{"compound": "monoclinic SrTaP2O8", "space_group": "C2/m, no. 12", "method": "DFT-PBEsol", "density of states within about 0.4 eV of the Fermi energy [states/eV per atom]": 0.421}
{"compound": "hexagonal RbAlSi", "space_group": "P-6m2, no. 187", "method": "PET-MAD-S 1.6 (machine-learned potential)", "remark": "without LO-TO splitting", "highest Γ-point phonon frequency [cm-1]": 437}
{"compound": "SbGa3N3As", "space_group": "P3m1", "method": "DFT-r2SCAN", "remark": "without LO-TO splitting", "highest Γ-point phonon frequency [cm-1]": 654}
{"compound": "rhombohedral TaNbCuAl3", "space_group": "R3m, no. 160", "system": "uniaxial ε_[1-100] = +2%, ε⊥ = 0", "method": "DFT-r2SCAN", "strain energy per atom [meV atom⁻¹]": 6.004, "σ_uniaxial (tensile > 0) [GPa]": 6.251}
{"compound": "Fe6Co3Ni", "space_group": "Amm2", "method": "DFT (LDA)", "magnetization M [μ_B/atom]": 1.98}
{"compound": "MgCd3S2Se2", "space_group": "R-3m", "method": "DFT-r2SCAN", "mass density [g/cm³]": 5.774, "mean nearest-neighbour distance [angstrom]": 2.742, "a [angstrom]": 3.896, "length of lattice vector c [angstrom]": 38.31, "mean distance d_avg of the 6 nearest atoms from the Cd site [angstrom]": 2.790}
{"compound": "cubic Sc3AlO", "space_group": "Pm-3m, no. 221", "method": "DFT-HSE06", "density of states within about 0.2 eV of the Fermi energy [states/eV per atom]": 0.546}
{"compound": "cubic Mg3HgS4", "space_group": "P-43m, no. 215", "method": "MACE-MPA-0 (machine-learned potential)", "remark": "without LO-TO splitting", "highest Γ-point phonon frequency [cm-1]": 309}
{"compound": "tetragonal Mo2Ag2Cu", "space_group": "I4mm, no. 107", "system": "at a pressure of 12 GPa", "method": "DFT-PBEsol", "remark": "without LO-TO splitting", "highest Γ-point phonon frequency [cm-1]": 259}
{"compound": "monoclinic ScAlCl6", "space_group": "C2, no. 5", "method": "HSE06+D3", "computed VBM–CBM gap [eV]": 5.33}
{"compound": "trigonal CaAlSnH", "space_group": "P3m1, no. 156", "method": "PET-OMat-S+D3(BJ) (machine-learned potential)", "G_VRH [GPa]": 28.39, "Hill Young's modulus EH [GPa]": 70.67, "elastic constant C11 [GPa]": 108.5, "elastic constant C12 [GPa]": 38.62, "elastic constant C13 [GPa]": 28.93, "elastic constant C33 [GPa]": 46.44}
{"compound": "In5N2P2As", "space_group": "R3m", "system": "+1.6% biaxial strain in the (0001) plane", "method": "DFT-r2SCAN", "remark": "without LO-TO splitting", "highest Γ-point phonon frequency [cm-1]": 522}
{"compound": "orthorhombic BaSrHgAs2", "space_group": "Cmc2_1, no. 36", "method": "PET-OMat-S (machine-learned potential)", "volume per atom [Å³/atom]": 31.3}
{"compound": "trigonal Hg6SSeTe4", "space_group": "P3m1, no. 156", "system": "constrained to the Cd6SSeTe4 lattice", "method": "DFT-HSE06", "computed VBM–CBM gap [eV]": 0.00}
{"compound": "hexagonal PtSn", "method": "WC", "density of states within about 0.2 eV of the Fermi energy [states/eV per atom]": 0.371, "mean magnitude of the group velocity on the Fermi surface [10⁵ m/s]": 10.12}
{"compound": "tetragonal SrYZn", "space_group": "P4/nmm, no. 129", "method": "MS-B86bl", "remark": "doubtful: it includes the strain energy of another functional's geometry", "formation enthalpy [eV per atom]": -0.08}
{"compound": "ScCu2Zn", "space_group": "Fm-3m", "method": "DFT-r2SCAN", "volume per atom [Å³/atom]": 14.4}
{"compound": "trigonal Mg2Al2Se3Te2", "space_group": "P-3m1, no. 164", "method": "rev-vdW-DF2", "volume per atom [Å³/atom]": 26.2}
{"compound": "L12 TiIr3", "space_group": "Pm-3m", "system": "+1% biaxial strain in the (001) plane", "method": "DFT-HSE06", "remark": "without LO-TO splitting", "highest Γ-point phonon frequency [cm-1]": 203}
{"compound": "gamma-Mg2GeO4", "method": "HSE06@PBE", "computed minimum vertical band gap [eV]": 5.136, "lab value": "Mg2GeO4 (spinel, Fd-3m): optical gap 5.1 eV (film, spectroscopic ellipsometry)"}
{"compound": "In5N4Sb", "space_group": "I-4", "method": "DFT-HSE06", "computed VBM–CBM gap [eV]": 0.17}
{"compound": "orthorhombic TaNbN2", "space_group": "Cmc2_1, no. 36", "method": "WC", "remark": "doubtful: it includes the strain energy of another functional's geometry", "formation enthalpy [eV per atom]": -1.56}
{"compound": "monoclinic GaTaO4", "space_group": "C2/m, no. 12", "method": "rVV10", "computed VBM–CBM gap [eV]": 4.26, "lab value": "GaTaO4 (P2/c): band gap 4.61 eV (powder, diffuse reflectance)"}
{"compound": "Hg4Mg3Se2Te5", "space_group": "R3m", "method": "PBE0+SOC", "computed minimum vertical band gap [eV]": 0.608}
{"compound": "cubic LiTiIrSn", "space_group": "F-43m, no. 216", "system": "constrained to the LiHfIrSn lattice", "method": "AM05", "remark": "without LO-TO splitting", "highest Γ-point phonon frequency [cm-1]": 379}
{"compound": "orthorhombic Sc4GaAs5", "space_group": "Imm2, no. 44", "system": "constrained to the In4GaAs5 lattice", "method": "PET-OMat-S (machine-learned potential)", "remark": "without LO-TO splitting", "highest Γ-point phonon frequency [cm-1]": 265}
{"compound": "NiZrO3", "space_group": "R-3", "system": "+0.5% biaxial strain in the (10-10) plane", "method": "MACE-MPA-0 (machine-learned potential)", "volume per atom [Å³/atom]": 11.9}
{"compound": "monoclinic Na2Sc2SeTe3", "space_group": "C2, no. 5", "system": "constrained to the Na2Ga2SeTe3 lattice", "method": "DD-RSH-CAM", "computed minimum vertical band gap [eV]": 3.549}
{"compound": "monoclinic In2ZnHfN4", "space_group": "Pm, no. 6", "method": "DFT-HSE06", "me* [mₑ]": 0.22}
{"compound": "rhombohedral Ge5HfN8", "space_group": "R-3m, no. 166", "method": "DFT-r2SCAN", "me* [mₑ]": 0.18}
{"compound": "monoclinic CoAuBi3", "space_group": "P2_1/m, no. 11", "system": "under biaxial strain of -1% in the (001) plane", "method": "PET-OMat-S (machine-learned potential)", "strain energy per atom [meV atom⁻¹]": 1.188, "avg. in-plane stress (+ = tension) [GPa]": -0.756}
{"compound": "orthorhombic TiCuZnCd", "space_group": "Pmmm, no. 47", "method": "DFT-PBEsol", "remark": "without LO-TO splitting", "highest Γ-point phonon frequency [cm-1]": 261}